Computed values

rock salt GeSe [Fm-3m]
functional: SCAN
volume: 22.0 Å³ per atom
lab value: GeSe (Pnma): volume = 22.91 Å³/atom (diffraction)

Cu3TaSe3S [R3m], (11-20) biaxial strain, ε = +0.5%
functional: PBEsol
volume: 21.6 Å³ per atom

beta-Si3N4
functional: non-SCC DFTB (tight binding)
volume: 10.5 Å³ per atom
lab value: volume = 10.40 Å³/atom (295 K, diffraction)

sylvite (KCl)
functional: SevenNet-0 (machine-learned potential)
volume: 32.3 Å³ per atom
lab value: volume = 31.15 Å³/atom (diffraction)

calomel (HgCl)
functional: optB88-vdW
volume: 28.1 Å³ per atom
lab value: volume = 27.35 Å³/atom (diffraction)

stannite Cu2HgSiTe4 [I-42m], (001) biaxial strain, ε = -2.4%
functional: PBEsol
volume: 26.9 Å³ per atom

ordered Cd0.5Mg0.5CS3 [R-3], (0001) biaxial strain, ε = -0.5%
functional: r2SCAN
volume: 19.1 Å³ per atom

LiAgCl2 [I41/amd]
functional: LDA
volume: 17.7 Å³ per atom